r²SCAN predicts that In3HfO6 (space group R-3) has a V/N of 13.6 Å³ per atom. r²SCAN gives orthorhombic Zr₃AlN (space group Cmcm, orthorhombic) a V/N of 17.5 Å³ per atom. r²SCAN gives orthorhombic BeGeAs₂ (space group Pmc2₁, orthorhombic) a V/N of 19.8 Å³ per atom. r²SCANh predicts that triclinic HfWO₅ (space group P-1, triclinic) has a V/N of 12.1 Å³ per atom. r²SCAN+rVV10 predicts that cubic Au₃Sn₂Si₃P₆ (space group I-43m, cubic) has a V/N of 19.5 Å³ per atom. r²SCAN+rVV10 gives cubic La₇Te₈ (space group P4₃32, cubic) a V/N of 35.6 Å³ per atom. HSE predicts that orthorhombic CsSn₂GeSb₃ (space group Pnma, orthorhombic) has a V/N of 36.7 Å³ per atom. r²SCAN+rVV10 predicts that NaSc3S4 (space group P63mc) has a V/N of 18.7 Å³ per atom. r²SCAN gives tetragonal RbSnBi (space group I-42d, tetragonal) a V/N of 39.6 Å³ per atom. In experiments on Mn3O4 (I41/amd), the volume is 11.21 Å³/atom (diffraction). r²SCAN+U predicts that Mn3O4 (space group I41/amd) has a V/N of 11.3 Å³ per atom. r²SCAN predicts that cubic Ti₄V₃Co (space group Im-3m, cubic) has a V/N of 15.2 Å³ per atom. r²SCAN+rVV10 gives W2TeS3 (space group R3m) a V/N of 20.1 Å³ per atom.